| formula | symmetry | case | method | remark | atomic volume [A^3/atom] | experimental value |
|---|---|---|---|---|---|---|
| Al2SnSe | I-42d | (110) in-plane biaxial strain of +3% | r²SCAN+D3(BJ)-ATM | - | 27.8 | - |
| RbTaO3 | Cmmm | - | hybrid DFT (HSE06) | - | 13.9 | RbTaO3 (C2/m): volume 16.53 Å³/atom (diffraction) |
| MgCd2S3 | P-3m1 | - | BEEF-vdW | - | 20.2 | - |
| Sc2GeTe4 | C2/m | - | PET-MAD-S 1.6 (machine-learned potential) | - | 30.0 | - |
| VIr2Zn | P4/mmm | +1% biaxial strain in the (001) plane | PET-OMat-S (machine-learned potential) | - | 14.2 | - |
| geikielite (MgTiO3) | R-3 | -2.4% uniaxial strain along [1-100] | hybrid DFT (HSE06) | - | 10.1 | unstrained MgTiO3 (R-3): volume 10.25 Å³/atom (diffraction) |
| InGa3P2As2 | P3m1 | - | DFT (PBEsol) | - | 22.6 | - |
| ZnO | I4cm | -1.5% biaxial strain in the (110) plane | CHGNet 0.3.0 (machine-learned potential) | - | 13.6 | unstrained ZnO (P63mc): volume 11.90 Å³/atom (293 K, diffraction) |
| MgZnO2 | P4/mmm | at 5 GPa | PET-OMat-S (machine-learned potential) | - | 9.6 | - |
| Ag2Cu3Al2 | C2/m | -2% strain applied along the [001] axis | DFT (PBEsol) | - | 13.7 | - |
| Ta6C5 | C2/m | - | DFT (r2SCAN) | - | 12.0 | - |
| Mg5SSe4 | R3m | - | DFT (PBEsol) | - | 25.4 | - |
| MgGa2Ge | P4/mmm | - | OFR2 | doubtful: it relaxed to a cell whose proportions differ from the given one's by over 8% | 17.8 | - |
| In4Al3As2Sb5 | R3m | - | PET-OMat-S (machine-learned potential) | - | 31.8 | - |
| Gd5AsSb4 | I4/mmm | - | DFT (PBEsol) | - | 28.4 | - |
| In4AlN5 | Imm2 | +2.4% strain applied along the [010] axis | DFT (r2SCAN) | - | 14.5 | - |
| Cd2Br3Cl3 | C2 | under 1.5 GPa pressure | PET-OMAD-S (machine-learned potential) | - | 27.2 | - |
| LaRuBN | P4/nmm | - | DFT-LDA | - | 13.4 | - |
| Y4Au3Li | P4/mmm | - | hybrid DFT (HSE06) | - | 23.8 | - |
| NbFeSb | F-43m | -2% biaxial strain in the (001) plane | DFT (PBEsol) | - | 16.5 | - |
| CdHg4SSe4 | Imm2 | - | DFT (r2SCAN) | - | 28.7 | - |
| LuSb2O4Cl | P4/mmm | - | DFT (PBEsol) | - | 14.9 | - |
| Na2InGaTe4 | I-42m | - | HISS | - | 35.8 | - |
| HfZrTiTe6 | P3m1 | - | rev-vdW-DF2 | - | 29.7 | - |